DFT results

Q: What does RPBE give for a sheet of Sb2Te3?
A: The electron affinity is 3.9 eV.

Task: estimate the MACE-MPA-0 (machine-learned potential) result for CdTiSi2O7 [C2].
Answer: volume 12 A^3/atom

Q: What does SevenNet-0 (machine-learned potential) give for Ga3V3N8 [P-6]?
A: The incompressibility is 117 GPa.

Q: What does DFT (r2SCAN) give for a free-standing 2D crystal of Mo2S3Te (+1.5% equibiaxial in-plane strain)?
A: The electron affinity is 4.3 eV.

Q: What does SevenNet-0 (machine-learned potential) give for Sr2NbTiO6 [I4/m]?
A: The volume is 13 A^3/atom.

Task: estimate the DFT (PBEsol) result for alpha-BiB3O6 [C2].
Answer: total (electronic + ionic) dielectric constant 8
Experiment gives it a static permittivity of 12 (α, single crystal, 298 K, eps11 component, constant stress, impedance method).

Q: What does DFT (PBEsol) give for ZrS2 [P2_1/c]?
A: The volume is 20 A^3/atom.

Task: estimate the DFT (PBEsol) result for β-Lu2Si2O7.
Answer: total (electronic + ionic) dielectric constant 9

Task: estimate the PET-MAD-S 1.6 (machine-learned potential) result for TaWMo2As4 [Pmm2].
Answer: volume 16 A^3/atom

Q: What does DFT (LDA) give for HfZrSe4 [R-3m]?
A: The DOS near EF (about ±0.2 eV) is 0.358 states/eV per atom.

Task: estimate the DFT (LDA) result for MnS [P63/mmc] (at 2.5 GPa).
Answer: total magnetic moment per atom 0.0 μB/atom

Q: What does DFT (r2SCAN) give for Sr2TiRuO6 [P4/mmm] (ε_biax = +2.4% in the (100) plane)?
A: The DOS near EF (about ±0.2 eV) is 0.134 states/eV per atom, the spin polarization near the Fermi level is -78.15 %, the maximum local spin moment is 1.434 Bohr magnetons, the E(ε) − E(0) is 15.53 meV per atom and the average in-plane stress (σxx + σyy)/2 (tensile > 0) is 8.585 GPa.

Task: estimate the DFT (LDA) result for wurtzite GaAs (ε_biax = -2.4% in the (0001) plane).
Answer: lowest Γ-point phonon frequency excluding acoustic modes (imaginary reported as negative) 52.84 1/cm

Q: What does DFT (r2SCAN) give for CoNbSi2 [Pmmm] (lattice parameters set to CoVSi2 values)?
A: The DOS near EF (about ±0.2 eV) is 0.524 states/eV per atom, the ⟨vF⟩ is 3.342 10⁵ m/s and the maximum local spin moment is 0.000 Bohr magnetons.

Q: What does DFT (PBEsol) give for delafossite AgAlO2 [R-3m]?
A: The lowest Γ-point phonon frequency excluding acoustic modes (imaginary reported as negative) is 100.0 1/cm, the average high-frequency dielectric constant is 5.951 and the mean long-wavelength refractive index is 2.439.

Task: estimate the PET-MAD-S 1.6 (machine-learned potential) result for Si4GeSn3 [P2].
Answer: E_f 0.1 eV per atom

Task: estimate the PBE+D3(BJ) result for Al4SeS3 [P3m1] (lattice parameters set to Ga4SeS3 values).
Answer: total (electronic + ionic) dielectric constant 8

Q: What does TPSS give for Hf2Zr3CN4 [R-3m] (ε_biax = +1% in the (0001) plane)?
A: The DOS near EF (about ±0.2 eV) is 0.320 states/eV per atom.

Q: What does DFT (LDA) give for MgCdZn2Te4 [Cm] (-0.75% biaxial strain in the (001) plane)?
A: The E(ε) − E(0) is 0.763 meV per atom and the average in-plane stress (σxx + σyy)/2 (tensile > 0) is -0.515 GPa.

Task: estimate the DFT (r2SCAN) result for Pd2Co2GeSi [P-6m2] (remark: not the ground state; doubtful).
Answer: volume 13 A^3/atom

Task: estimate the DFT (PBE) result for Ti4In2BO [P-3m1].
Answer: Fermi-level density of states 0.580 states/eV per atom

Task: estimate the DFT (PBEsol) result for C15 CaPt2.
Answer: Hill-averaged Poisson ratio 0.307, longitudinal wave speed cL in a polycrystal 4.321 km s⁻¹, transverse wave speed cT in a polycrystalline solid 2.281 km s⁻¹ and θD from elastic constants 288.0 K

Q: What does SevenNet-0 (machine-learned potential) give for MgZnSi2O6 [R3]?
A: The lowest Γ-point phonon frequency excluding acoustic modes (imaginary reported as negative) is 145.5 1/cm.

Q: What does PET-OMat-S (machine-learned potential) give for Co3Ni2Si10 [R-3m] (under uniaxial strain of -2% in the [1-100] direction)?
A: The volume is 13 A^3/atom.

Task: estimate the PET-MAD-S 1.6 (machine-learned potential) result for Pb3Sn2S2Se3 [R-3m].
Answer: volume 28 A^3/atom

Task: estimate the MACE-MPA-0 (machine-learned potential) result for Ti2C [R-3m] (-1.5% biaxial strain in the (10-10) plane, other dimensions held).
Answer: E(ε) − E(0) 6.554 meV per atom and average in-plane stress (σxx + σyy)/2 (tensile > 0) -5.521 GPa

Task: estimate the GW (G₀W₀@PBE) result for alpha-SnSe [Pnma] (-1.2% biaxial strain in the (100) plane).
Answer: computed energy gap 0.6 eV
Experiment gives unstrained SnSe (orthorhombic GeS type, Pnma) a band gap of 0.9 eV.

Task: estimate the RPBE result for LiAsO3 [R-3c] (ε_biax = +1.5% in the (0001) plane) (remark: doubtful).
Answer: hole conductivity effective mass (directional harmonic mean) 1.666 m_0

Q: What does DFT (LDA) give for Mo3TaCo12 [R-3m]?
A: The computed energy gap is 0.0 eV.

Q: What does DFT (PBE) give for Ba2MnSnO6 [P-3m1] (+0.5% uniaxial strain along [0001])?
A: The maximum local spin moment is 2.764 Bohr magnetons, the E(ε) − E(0) is 0.187 meV per atom and the longitudinal stress in uniaxial tension (+) or compression (−) is 1.015 GPa.

Task: estimate the DFT (PBE) result for CoNiSn2 [P-3m1].
Answer: volume 18 A^3/atom

Q: What does SevenNet-l3i5 (machine-learned potential) give for Hg4ZnSeTe4 [I-4]?
A: The volume is 34 A^3/atom.